DFT results

Cs2Au2BeAs2 [C2/m] / r²SCAN / ρ: 5.51 g/cm^3 / cohesive energy: 3.01 eV per atom
KLa(O2)2 [I-42d] / HSE06 / calculated E_g^dir: 5.42 eV
Zr5Rh3 [P63/mcm] / r²SCAN / ρ: 8.26 g/cm^3 / ΔE vs. competing phases: 19 meV per atom / cohesive energy: 6.24 eV per atom / Fermi-level density of states: 0.84 per eV per atom
Li7Mn7Ni6Ge7 [R3] / r²SCAN / ρ: 6.30 g/cm^3 / cohesive energy: 3.59 eV per atom / Fermi-level density of states: 0.20 per eV per atom
Cr3TeCl7 [P3m1] / r2SCAN+rVV10 / magnetic moment: 0.0 Bohr magnetons per atom
KNa2Ni3O6 [C2/m] / r2SCAN+U / formation energy from the elements: -1.3 eV per atom
Na(BH4)2 [P-3m1] / r²SCAN / site magnetic moment (max.): 0.16 μ_B / magnetization: 0.12 T / unsigned degree of spin polarisation at E_F: 100 % / lowest energy among non-FM spin configurations, referenced to FM: 6.9 meV per magnetic atom
Fe3PtB [Pm-3m] / r²SCAN / site magnetic moment (max.): 2.68 μ_B / magnetization: 1.67 T / unsigned degree of spin polarisation at E_F: 45 % / lowest energy among non-FM spin configurations, referenced to FM: 112 meV per magnetic atom
Li4Y3Al7 [Immm] / GGA-PBE / volume: 19 Å3/atom
K2Fe2O3Se [C2] / r²SCAN / formation energy from the elements: -1.6 eV per atom
ScTc2Si [Fm-3m] / r²SCAN / formation energy from the elements: -0.3 eV per atom
BaPb2Cl6 [P-3m1] / HSE06 / calculated band-gap energy: 4.9 eV
Sr4NiRe2O12 [R-3m] / r2SCAN+U / ρ: 6.85 g/cm^3 / ΔE vs. competing phases: -5 meV per atom
KAg4F4 [C2/m], treated as non-magnetic / r²SCAN / ρ: 6.34 g/cm^3 / cohesive energy: 3.17 eV per atom / Fermi-level density of states: 0.076 per eV per atom
Gd2SiO [R-3m] / r²SCAN / formation energy from the elements: -1.7 eV per atom
BaPtO3 [P63mc] / r²SCAN / volume: 16 Å3/atom
Rh2TiAl [Fm-3m] / the RPA on formation and cohesion (on PBEsol's orbitals) (remark: from hcp Ti) / random-phase-approximation (RPA) formation energy: -0.99 eV per atom
Li4SnS4 [I-4], compare: structure / GGA-PBEsol / V_0 (PBEsol): 20.82 Å3/atom / energy of formation ΔE_f (GGA-PBEsol): -1.020 eV per atom
SmAl2Ge2 [P-3m1] / the Hubbard-I limit (on PBEsol, with multiplets scaled to measurement) / energy of the unoccupied 4f level above the Fermi level: 0.67 eV / Hubbard-I lanthanide valency: 3
Sr8NiSn [P-6m2] / r²SCAN / site magnetic moment (max.): 0.09 μ_B / magnetization: 0.00 T / unsigned degree of spin polarisation at E_F: 1 % / lowest energy among non-FM spin configurations, referenced to FM: -307 meV per magnetic atom
Zn3V4(PO4)6 [P-1] / r2SCAN+U / volume: 11 Å3/atom; vs expt.: volume = 10.95 Å³/atom (diffraction)
SrCrVO5 [C2/c] / r2SCAN+U / volume: 13 Å3/atom
LiFe2WO6 [Fdd2] / r2SCAN+U / magnetic moment: 0.0 Bohr magnetons per atom
CaGa4N4 [P-3m1] / r2SCANh / calculated band-gap energy: 2.3 eV